Simulation summary

r²SCAN run on hexagonal Al3PdNb2(10-10) surface [P6_3/mmc, hexagonal], 13.5 Å slab finished: workfunction = 4.06 eV
HSE06 run on Sr7Au3 [P63mc], Ba substituting for Sr (site 1 of 3), 7.14% Ba finished: electronic DOS in a window of about ±0.4 eV centered on the Fermi energy = 0.676 states/eV per atom
HSE03 run on tetragonal GaRh2Hf [I4/mmm, tetragonal], Ni dopant on a Rh site, 1 of 16 replaced finished: electronic DOS in a window of about ±0.4 eV centered on the Fermi energy = 0.264 states/eV per atom
HSE06 run on monoclinic HfWS4 [C2/m, monoclinic] finished: electronic DOS in a window of about ±0.4 eV centered on the Fermi energy = 0.390 states/eV per atom
r²SCAN+rVV10 run on monoclinic SnGeSSe [P2_1/m, monoclinic], two-dimensional crystal, layer number N = 1 finished: ΔHf = -0.32 eV atom⁻¹
HSE06 run on B-type Sc2O3 [C2/m], La substituting for Sc (site 3 of 3), 1 in 12 finished: substitutional energy = 1.89 eV
MACE-MPA-0+D3(BJ) (machine-learned potential) run on tetragonal Sb2OS2 [P4/nmm, tetragonal] finished: V/N = 19.8 Å^3/atom; vs observed: Sb2OS2 (P-1): volume 21.36 Å³/atom (diffraction)
PBEsol+DMFT run on tetragonal CuPdV3(110) surface [I4mm, tetragonal], 4.2 Å slab finished: theoretical band gap Eg = 0.00 eV
HSE06 run on TaNi [P4/nmm], (001) surface, 11.5 Å film finished: electronic DOS in a window of about ±0.2 eV centered on the Fermi energy = 0.471 states/eV per atom
r²SCAN+SOC run on orthorhombic Pd2Ta [Fmmm, orthorhombic] finished: electronic DOS in a window of about ±0.4 eV centered on the Fermi energy = 0.476 states/eV per atom
r²SCAN+D3(BJ) run on ZrSn3Se8 [P2/m], As substituting for Se (site 1 of 3), 1 in 16 finished: substitutional energy = 2.33 eV
rev-vdW-DF2 run on HgMnF6 [C2/m] (remark: doubtful: the cells may be in different spin or electronic states, so their differences needn't come from the stated change) finished: theoretical band gap Eg = 1.62 eV
r²SCAN+rVV10 run on cubic LiCsSeO4(110) surface [F-43m, cubic], 5.8 Å slab finished: electron affinity (EA) = 1.01 eV
r²SCAN run on SrHN [Pnma], (001) surface, 11.1 Å film finished: electron affinity (EA) = 0.97 eV
HSE06 run on orthorhombic CuSrO2 [Cmcm, orthorhombic], Si dopant on a Cu site, 1 of 8 replaced finished: electronic DOS in a window of about ±0.4 eV centered on the Fermi energy = 0.149 states/eV per atom
HSE06 run on BaGaTaO5 [C2/c], (110) surface, 10.7 Å film finished: surface energy per unit area = 0.63 J/m2
HSE06 run on orthorhombic Zn2Ag5Ba(010) surface [Immm, orthorhombic], 11.4 Å slab finished: workfunction = 3.54 eV
GGA-PBEsol run on monoclinic Sn3Ga2Y4Ge [Cm, monoclinic] finished: ΔHf = -0.69 eV atom⁻¹
r²SCAN+D3(BJ) run on Zr2SOH2Br2 [Pm] finished: harmonic average of the effective mass of holes over crystal directions = 1.027 m0, formation energy referenced to the R3m phases of ZrSHBr and ZrOHBr = 9.001 meV per atom
r²SCAN run on Ca3Cu2Mn2As4 [P-3m1], Bi substituting for As (3-fold site), 1 in 12 finished: substitutional energy = 1.37 eV
PBEsol+DMFT run on rhombohedral WMn3O6 [R3, rhombohedral] finished: maximum PM-phase persistent d-shell moment = 4.822 μB, largest equal-time local magnetic moment of any d shell = 4.840 μB
LDA run on hexagonal NbLiO2 [P6_3/mmc, hexagonal], Mg dopant on a Nb site, 1 of 8 replaced (remark: doubtful: it includes the strain energy of another functional's geometry) finished: substitutional energy = 2.03 eV
HSE06 run on rhombohedral In2Ag7Ba3 [R-3m, rhombohedral] finished: theoretical band gap Eg = 0.00 eV
HSE06 run on monoclinic BiInS2(010) surface [P2_1/m, monoclinic], 11.1 Å slab finished: E_vac − E_VBM = 5.43 eV
PET-OMat-S (machine-learned potential) run on rhombohedral Al3Ga4InSb8 [R3m, rhombohedral], Pb dopant on a Ga site (site 4 of 4), 1 of 16 replaced finished: substitutional energy = 0.91 eV
r²SCAN run on monoclinic La8Sb2Se5S [Cm, monoclinic], distant pair finished: minimum distance between the two sulfur atoms = 6.159 Å
GGA-PBEsol run on In3MgBa, slab model of the (100) surface, ca. 7 Å thick finished: electronic DOS in a window of about ±0.2 eV centered on the Fermi energy = 0.826 states/eV per atom
HSEsol run on NiAs-type BaO [P63/mmc] finished: theoretical band gap Eg = 3.73 eV; vs observed: BaO (Fm-3m): band gap 3.8 eV
GGA-PBEsol run on tetragonal InPd2La2 [P4/mbm, tetragonal], Pt dopant on a Pd site, 1 of 12 replaced finished: substitutional energy = -0.55 eV
GGA-PBEsol run on monoclinic In2Au3Pd4(100) surface [C2/m, monoclinic], 8.3 Å slab finished: electronic DOS in a window of about ±0.2 eV centered on the Fermi energy = 0.480 states/eV per atom
r²SCAN run on orthorhombic Mo2V3ZrGe4 [Amm2, orthorhombic] finished: shear sound speed (polycrystalline) = 3.391 km s⁻¹, ΘD (elastic) = 453.3 K
MS-PBEl run on orthorhombic AuNb3Ta2 [Cmmm, orthorhombic] finished: electronic DOS in a window of about ±0.4 eV centered on the Fermi energy = 0.963 states/eV per atom